Computed values

Br1 Cl3 Cs1 O1 V1 (#1) by r²SCAN+D3(BJ)-ATM (remark: doubtful) -> ε_∞ (isotropic average) 3.269, mean long-wavelength refractive index 1.808
SrWO4 (R-3m) by r²SCAN -> formation energy from the elements -2.54 eV per atom; vs experiment: SrWO4 (I41/a): formation enthalpy -398.3 kcal/mol, or -2.879 eV/atom (298 K)
Pt2 S6 Se1 Sn2 Te1 (#8) by r²SCAN+D3(BJ) -> average distance from Se to its 3 nearest neighbors 2.477 Å, average distance from Te to its 3 nearest neighbors 2.612 Å
FeSi2 (iron silicide) (#123), [001] axis strained by +2%, remaining dimensions unchanged by r²SCAN -> calculated electronic band gap 0.00 eV; vs experiment: unstrained FeSi2 (beta (orthorhombic), Cmce): band gap 0.81 eV (single crystal, 4 K, optical transmission)
MoNi4 (R-3m) by GGA-PBEsol -> spin polarization around the Fermi energy -52.91 %, Voigt–Reuss–Hill shear modulus 73.58 GPa, E_Hill 199.1 GPa, elastic stiffness constant C11 337.4 GPa, elastic stiffness constant C12 209.6 GPa, elastic stiffness constant C13 131.4 GPa; vs experiment: Ni0.8Mo0.2 (alloy, Fm-3m): Young's modulus 189 GPa (film, electrodeposited, 29 wt% Mo, about 6 nm grains, nanoindentation)
Li4IrCu (I422) by rev-vdW-DF2 -> volume 15.5 Å³/atom
ordered ZnSe0.5Te0.5 (#156) by GGA-PBEsol -> volume 25.1 Å³/atom
Al1 Bi1 Ga1 P1 (#25) by GGA-PBEsol -> volume 25.5 Å³/atom
Ta-Co compound TaCo3 (#139) by GGA-PBEsol (remark: without LO-TO splitting) -> top zone-centre optical mode 248 1/cm
B2 In1 N6 Sc2 Y1 (#8) by r²SCAN -> crystallographic density D_x 4.867 g/cm^3, mean nearest-neighbour distance 1.832 Å, lattice parameter a 10.85 Å, b lattice parameter 3.042 Å, length of lattice vector c 8.439 Å, conventional unit cell angle β 102.1 degrees
NbIr3 (Pm-3m), +3% uniaxial strain along [111] by HSE06 -> calculated electronic band gap 0.00 eV
BeHg3S4 (beryllium mercury sulfide) (#121) by r²SCANh -> volume 22.3 Å³/atom
WRu3Si2 (tungsten ruthenium silicide) (#123) by v2-sregTM -> density of states within about 0.2 eV of the Fermi energy 0.356 states/eV per atom
La3Zn2Ga (P4/mmm), -1.5% biaxial strain in the (100) plane by rMS-RPBEl -> density of states within about 0.2 eV of the Fermi energy 1.066 states/eV per atom
Cu2 Ga1 In1 S1 Se3 (#1) by SevenNet-0 (machine-learned potential) -> formation energy from the elements -0.48 eV per atom
Al1 As4 B3 (#160), under 20 GPa by r²SCAN -> lowest zone-centre optic mode frequency (negative when imaginary) 57.07 1/cm
MgZnHfO4 (Cm) by DD-RSH-CAM -> calculated electronic band gap 6.68 eV
Mg-Ga-Al compound MgGaAl (#74) by HISS -> volume 18.4 Å³/atom
YCuHfS4 (Imma), on the lattice of ScCuHfS4 by r²SCAN -> mean nearest-neighbour distance 2.351 Å, average distance from the Y site to its 6 nearest neighbors 2.653 Å
Au2 Ge1 Si1 Sr2 (#99) by GGA-PBEsol -> bulk modulus K 51 GPa
Mg2Sc6N (magnesium scandium nitride) (#225) by r²SCAN -> formation energy from the elements -0.50 eV per atom
Zn-In compound Zn2In3 (#164) by WC -> calculated electronic band gap 0.00 eV
BaSrMg4As4 (barium strontium magnesium arsenide) (#12) by vdW-DF3-opt1 (remark: doubtful: it includes the strain energy of another functional's geometry) -> formation energy from the elements -1.04 eV per atom
Cs1 F6 Ge2 Rb1 (#6) by WC -> formation energy from the elements -2.46 eV per atom